According to r²SCAN, Ti2MoGe6 (#21) (-1% biaxial strain in the (001) plane) has a lattice constant a of 4.842 Å, a lattice constant b of 8.404 Å, a lattice constant c of 6.730 Å, a density of 7.609 g/cm³, a mean distance to the nearest neighbour of 2.634 Å and a shortest distance from Mo to its first shell of neighbours of 2.649 Å.
According to r²SCAN, VSe (vanadium monoselenide) (#194) (+2.4% uniaxial strain along [1-100]) (remark: not the ground state) has a lattice constant a of 3.850 Å, a lattice constant c of 6.162 Å, a density of 5.541 g/cm³, a mean distance to the nearest neighbour of 2.683 Å, a shortest distance from Se to its first shell of neighbours of 2.683 Å and a longest distance from Se to its first shell of neighbours of 2.707 Å. In the lab, unstrained VSe (NiAs type, P63/mmc) shows a = 3.58, c = 5.98 Å.
At the r²SCAN+D3(BJ) level, C5H12Cl2N4OZn (#2) (at 3 GPa) shows a lattice constant a of 6.872 Å, a lattice constant b of 7.762 Å, a lattice constant c of 8.600 Å, a density of 2.096 g/cm³, a mean distance to the nearest neighbour of 1.241 Å and a shortest distance from Zn to its first shell of neighbours of 1.942 Å. When C5H12Cl2N4OZn (P-1) is measured, a = 7.878, b = 7.895, c = 9.16 Å (single crystal, 100 K, single-crystal X-ray diffraction, on the paper's own axes).
At the r²SCAN level, SrMoO3 (Imma) (+0.8% biaxial strain in the (001) plane) shows a lattice constant a of 5.660 Å, a lattice constant b of 8.004 Å, a lattice constant c of 5.576 Å, a density of 6.089 g/cm³, a mean distance to the nearest neighbour of 2.149 Å and a shortest distance from Sr to its first shell of neighbours of 2.785 Å. In experiments on unstrained SrMoO3 (cubic perovskite, Pm-3m), the density is 6.127 g/cm³ (theoretical density).